DFT results

compound  space group  system  method  remark  result  expt.
cotunnite-type thoria  -  -  r2SCAN  -  volume 13.7 A^3/atom  ThO2 (Fm-3m): volume 14.57 Å³/atom (diffraction)
tetragonal Lu1 Na1 S1 Se1  No. 109  -  r2SCAN+D3(BJ)-ATM  -  electron effective mass m* 0.36 m0  -
wurtzite aluminum nitride  -  +3.6% (0001) biaxial strain  HSE06@PBE  -  calculated lowest direct bandgap 4.767 eV  unstrained AlN (P63mc): band gap 6.1 eV (direct)
hexagonal C2 Nb1 Si1  No. 186  -  PBE  -  crystal density 4.843 g/cc; avg. NN distance rNN 1.966 angstrom; cell length a 3.223 angstrom; unit-cell edge length c 11.05 angstrom; mean bond length between the Nb site and its 4 nearest neighbours 2.089 angstrom  -
trigonal Al1 Co1 Ni1  No. 156  -2.25% (10-10) biaxial strain  PBEsol  -  total magnetic moment per atom 0.29 Bohr magnetons per atom  -
ThCr2Si2-type SrCo2P2  No. 139  -  PBEsol  -  DOS within ~0.2 eV of EF 0.684 states/eV per atom; near-EF spin polarization 28.39 %; largest local spin magnetic moment μ_spin 0.392 Bohr magnetons  -
cubic Hg1 Zr3  No. 223  -  LDA  -  DOS within ~0.2 eV of EF 0.706 states/eV per atom  -
Mg2CdZnO4  P3m1  at 3 GPa  PBE+U  doubtful  average ε∞ 4.079  -
CsCl-type TiOs  -  -  r2SCAN  doubtful  Fermi-surface average of vF 6.476 10⁵ m/s  -
Ni  P63/mmc  -  PBE  -  total magnetic moment per atom 0.62 Bohr magnetons per atom  Ni (Fm-3m): saturation moment per atom 0.6 μB (bulk)
rock-salt lead selenide  No. 225  -  GFN1-xTB (tight binding)  -  isotropic aggregate VP 4.197 km s⁻¹; shear sound speed (polycrystalline) 2.295 km s⁻¹; Debye temperature ΘD from the average sound velocity 257.2 K  longitudinal speed of sound 3200 m/s (300 K, ultrasonic pulse-echo), transverse speed of sound 1760 m/s (NaCl type), Debye temperature 153 K (rock salt, ceramic, calorimetric, low-temperature heat capacity)
orthorhombic Al3 B1 Sb4  No. 25  -  PBEsol  -  cell length a 3.953 angstrom; lattice parameter b 5.358 angstrom; unit-cell edge length c 9.589 angstrom; crystal density 4.733 g/cc; avg. NN distance rNN 2.537 angstrom; shortest bond length from Sb to its first coordination sphere 2.248 angstrom  -
PdCoSi4  P4/mmm  +2.25% biaxial strain in the (001) plane  r2SCAN  -  calculated electronic band gap 0.00 eV  -
hcp Cu  P63/mmc  -0.8% biaxial strain in the (0001) plane  SevenNet-0 (machine-learned potential)  -  lowest ω_opt(Γ) (< 0 if imaginary) 99.84 1/cm  -
CsCl-type LaHg  -  -  r2SCAN  -  DOS within ~0.2 eV of EF 1.325 states/eV per atom; Fermi-surface average of vF 3.221 10⁵ m/s; arithmetic mean of the Voigt and Reuss shear moduli 16.45 GPa; Hill-averaged Young's modulus 44.86 GPa; single-crystal elastic constant C11 67.64 GPa; single-crystal elastic constant C12 48.31 GPa  -
rhombohedral N1 S1 Zr2  No. 166  -  SevenNet-0 (machine-learned potential)  without LO-TO splitting  maximum zone-center phonon frequency (no LO-TO splitting) 371 1/cm  -